Crystal & Symmetry & Theory & Remark & Volume [Å³ per atom] & expt. \\
\hline
MgCd2S2Te & Cm & GGA-PBEsol & - & 27.1 & - \\
Mg5STe2Se2 & Cm & r²SCAN & - & 28.1 & - \\
Au4InSnSb2 & Fmmm & GGA-PBEsol & - & 22.5 & - \\
ordered Pt₃Ga₀.₅Al₀.₅ & #123 & r²SCAN & - & 14.8 & - \\
yttrium aluminum nitride YAl₃N₄ & #221 & PET-OMat-S (machine-learned potential) & - & 10.5 & - \\
Ta-Ir compound TaIr₂ & #65 & MACE-MPA-0 (machine-learned potential) & - & 15.4 & - \\
nickel(II) selenite & #62 & GGA-PBEsol & not the ground state & 10.6 & - \\
KGaPo₂ & #140 & r²SCAN+D3(BJ)-ATM & - & 34.0 & - \\
Bi2O2Se & I4/mmm & r²SCAN & - & 18.6 & volume = 18.49 Å³/atom (diffraction) \\
Y₉Al₃SO₂ & #164 & vdW-DF2 & - & 24.1 & - \\
magnesium cadmium tin oxide MgCdSn₂O₆ & #146 & r²SCAN & - & 12.1 & - \\
Ti-Cu-Ag compound TiCu₃Ag₅ & #44 & GGA-PBEsol & - & 14.9 & - \\
ordered Zr₀.₂₅Ti₀.₇₅N & #139 & SevenNet-0 (machine-learned potential) & - & 10.4 & - \\
SnGe₃S₄Se₄ & #16 & PET-MAD-S 1.6+D3(BJ) (machine-learned potential) & doubtful: it relaxed to a cell whose proportions differ from the given one's by over 8% & 29.0 & - \\
magnesium copper nickel germanide Mg₂CuNiGe₂ & #72 & GGA-PBEsol & - & 15.8 & - \\
Cs2AlF5 & P4/mmm & r²SCAN & - & 20.8 & Cs2AlF5 (Pmn21): volume = 19.29 Å³/atom (295 K, diffraction) \\
titanium tantalum carbide TiTaC₂ & #164 & SevenNet-l3i5 (machine-learned potential) & - & 10.7 & - \\
ordered Hf₀.₅Zr₀.₅Se₂ & #7 & PET-OMAD-S (machine-learned potential) & - & 22.3 & - \\
V₆Ga₂CN & #12 & GGA-PBEsol & - & 11.7 & - \\
Sr3Mg2As4 & C2/m & r²SCAN & - & 26.6 & - \\
Ru-Cu-Zn compound RuCuZn₂ & #225 & GGA-PBEsol & - & 12.7 & - \\
Ca-Au-Zn compound CaAu₃Zn₃ & #176 & SevenNet-0 (machine-learned potential) & - & 19.0 & - \\
TiNb5CoNi5 & Imm2 & GGA-PBEsol & - & 13.7 & - \\
Ca₄SiGeO₈ & #65 & r²SCAN & - & 11.2 & - \\